DFT results

Rb2SrGeSe4 [#18]
functional: HSE06
calculated least direct gap: 2.70 eV

Sr4SiI4 [C2/m]
functional: HSE06
calculated least direct gap: 1.03 eV

RaGeTeO6 [#149]
functional: HSE06
calculated least direct gap: 4.95 eV

LiBaLuS3 [#63]
functional: HSE06+D3
calculated least direct gap: 2.82 eV
density: 5.30 g/cm³

K2CaGe2Te2O12 [#12]
functional: HSE06+D3
calculated least direct gap: 3.26 eV
density: 4.74 g/cm³
energy above competing phases: 171 meV/atom

Pb3SnS3I2 [P3m1]
functional: HSE06
calculated least direct gap: 1.17 eV

KPb2SbTe4 [#160]
functional: r2SCAN+rVV10
calculated least direct gap: 0.68 eV

SnWO3F2 [#1]
functional: HSE06
calculated least direct gap: 3.88 eV

CsK2As [#225]
functional: HSE06
calculated least direct gap: 1.73 eV

gallium antimonate [#109]
functional: HSE06
calculated least direct gap: 2.91 eV

Rb2Ba2PI3 [#166]
functional: HSE06
calculated least direct gap: 2.19 eV

CsBaBi [#62]
functional: HSE06
calculated least direct gap: 1.26 eV
density: 5.21 g/cm³
energy above competing phases: -55 meV/atom

indium(II) sulfide [#84]
functional: HSE06
calculated least direct gap: 2.03 eV
density: 3.62 g/cm³
experiment: InS (Pnnm): smallest direct gap 2.45 eV (single crystal, 290 K, electroreflectance); InS (orthorhombic, Pnnm): density 5.2 g/cm³ (298 K)

CuGaGe2P4 [I-4]
functional: HSE06
calculated least direct gap: 1.64 eV

Hg3Ge3Si5O17 [#1]
functional: HSE06
calculated least direct gap: 3.27 eV

BaBiO2I [Cmcm]
functional: HSE06
calculated least direct gap: 4.22 eV